Ti-Ta compound TiTa (Cmmm) by PET-OMAD-S (machine-learned potential) => volume 17.0 Å³ per atom
rutile TiO<sub>2</sub> (P4<sub>2</sub>/mnm) by PET-OMat-S+D3(BJ) (machine-learned potential) => volume 10.5 Å³ per atom [measured: volume = 10.39 Å³/atom (300 K, diffraction)]
Ag-Cu-Ni-Sn compound AgCuNiSn (F-43m) by PBEsol => volume 15.0 Å³ per atom
InGaN2 (Cm), +1.5% uniaxial strain along [001] by PET-OMat-S (machine-learned potential) => volume 13.9 Å³ per atom
WMoO4 (P-6m2), -1% uniaxial strain along [1-100] by LDA => volume 10.7 Å³ per atom
Ag<sub>2</sub>InGaS<sub>4</sub> (silver indium gallium sulfide) (I-4), at 1 GPa by PET-OMAD-S (machine-learned potential) => volume 22.1 Å³ per atom
CsCl-type CsI (Pm-3m) by r²SCAN => volume 49.1 Å³ per atom [measured: volume = 47.62 Å³/atom (diffraction)]
W<sub>2</sub>TiVO<sub>8</sub> (tungsten titanium vanadium oxide) (Pmmm) by r²SCAN (remark: doubtful) => volume 10.6 Å³ per atom
SmFe2Ni (R-3m) by PBE => volume 15.5 Å³ per atom
ordered Hf<sub>0.25</sub>Zr<sub>0.75</sub>Si (Pm) by rev-vdW-DF2 => volume 17.4 Å³ per atom
Hg<sub>3</sub>CdSTe<sub>3</sub> (Pmm2), +1.5% uniaxial strain along [100] by PBE => volume 34.2 Å³ per atom
cesium platinum chloride Cs2PtCl6 (Fm-3m, #225), uniaxially strained by +1.5% along [001] by PBE => volume 33.2 Å³ per atom [measured: unstrained Cs2PtCl6 (Fm-3m): volume = 29.35 Å³/atom (diffraction)]
γ-CuCl, +1.5% biaxial strain in the (110) plane by MS2 => volume 19.5 Å³ per atom [measured: unstrained CuCl (F-43m): volume = 19.90 Å³/atom (diffraction)]
B2 AuMg by AM05 => volume 17.3 Å³ per atom [measured: volume = 17.31 Å³/atom (diffraction)]
CuScO<sub>2</sub> (copper scandium oxide) (P-6m2), at 5 GPa by PBE => volume 12.0 Å³ per atom [measured: CuScO2 (P63/mmc) at ambient pressure: volume = 12.79 Å³/atom (250 K, diffraction)]
HTlO<sub>2</sub> (Pa-3) by WC => volume 10.6 Å³ per atom